With PBEsol, we obtain for LiGa3 [Pm-3m] (on the lattice of LuGa3) a bulk modulus of 34 GPa.
With PBEsol, we obtain for Sc2InN3 [#139] a bulk modulus of 199 GPa.
As measured, ZrGeO4 (I41/a) has a bulk modulus of 238 GPa. With rigid-ion Morse (force field), we obtain for ZrGeO4 [#13] a bulk modulus of 205 GPa.
Calculations on CaZn5O6 [R3] with rigid-ion Morse (force field) yield a bulk modulus of 129 GPa.
Calculations on ordered GaP0.2As0.8 [#82] with PET-OMat-S (machine-learned potential) yield a bulk modulus of 63 GPa.
Experimentally, FePd3 (Pm-3m) has a bulk modulus of 183 GPa (atomically ordered cubic (Cu3Au type), high-pressure powder neutron diffraction). With EAM (force field), we obtain for L12 FePd3 [Pm-3m] a bulk modulus of 197 GPa.
With SevenNet-l3i5 (machine-learned potential), we obtain for La3TiAl2O9 [#123] a bulk modulus of 194 GPa.
With PBE, we obtain for TiAgAl [#156] a bulk modulus of 100 GPa.
Calculations on ScCu2InO4 [#149] with SevenNet-0 (machine-learned potential) yield a bulk modulus of 129 GPa.
Measurements on BN (P63/mmc) find a bulk modulus of 36.5 GPa (hexagonal). Calculations on h-BN [P63/mmc] with LDA yield a bulk modulus of 147 GPa.
Calculations on Cs2PdI6 [Fm-3m] with PET-OMat-S (machine-learned potential) yield a bulk modulus of 7 GPa.
Calculations on PbGeSi2O8 [C2] with SevenNet-l3i5+D3(BJ) (machine-learned potential) yield a bulk modulus of 20 GPa.
With PET-MAD-S 1.6 (machine-learned potential), we obtain for ordered Nb0.5Ta0.5Mo [#225] a bulk modulus of 160 GPa.
Experimentally, CeS (Fm-3m) has a bulk modulus of 82 GPa (static compression). With MACE-MPA-0 (machine-learned potential), we obtain for B1 CeS a bulk modulus of 72 GPa.
With PBEsol, we obtain for Hg2CdTe3 [#156] a bulk modulus of 42 GPa.
With PET-OMat-S (machine-learned potential), we obtain for In7N2P3As2 [#44] a bulk modulus of 65 GPa.
Calculations on Nb3MoSi8 [#10] with PET-OMAD-S (machine-learned potential) yield a bulk modulus of 167 GPa.
With PET-OMAD-S+D3(BJ) (machine-learned potential), we obtain for ordered In0.6Sc0.4N [#166] a bulk modulus of 192 GPa.
Measurements on Pb (Fm-3m) find a bulk modulus of 44.7 GPa. With PBEsol, we obtain for fcc Pb a bulk modulus of 48 GPa.
Calculations on Fe3SnGe [#160] with MACE-MPA-0 (machine-learned potential) yield a bulk modulus of 87 GPa.
Calculations on InGaSe3 [#155] with MACE-MPA-0 (machine-learned potential) yield a bulk modulus of 59 GPa.
With PET-OMAD-S (machine-learned potential), we obtain for Ag9InAuBi [#156] a bulk modulus of 98 GPa.
Calculations on NiCuAl3 [#164] with SevenNet-l3i5 (machine-learned potential) yield a bulk modulus of 130 GPa.
With r²SCAN, we obtain for RuTeSe [#31] a bulk modulus of 125 GPa.
With PBE+D3(BJ), we obtain for InGaS2 [R3m] a bulk modulus of 32 GPa.
Calculations on L12 LuAl3 [#221] (with the lattice vectors of LuGa3) with PBE yield a bulk modulus of 76 GPa.
Calculations on HfMoN2 [P-3m1] with PET-OMAD-S (machine-learned potential) yield a bulk modulus of 284 GPa.
Calculations on Hg3SiTe [#47] with MACE-MPA-0 (machine-learned potential) yield a bulk modulus of 33 GPa.
With PET-OMat-S (machine-learned potential), we obtain for MoRu2IrO8 [#35] a bulk modulus of 233 GPa.
With PET-OMAD-S (machine-learned potential), we obtain for TaCu [P4/mmm] a bulk modulus of 176 GPa.
With PBEsol, we obtain for ZrWN2 [P-3m1] a bulk modulus of 318 GPa.
With PBE, we obtain for Ba2AlTaO6 [P4/mmm] a bulk modulus of 156 GPa.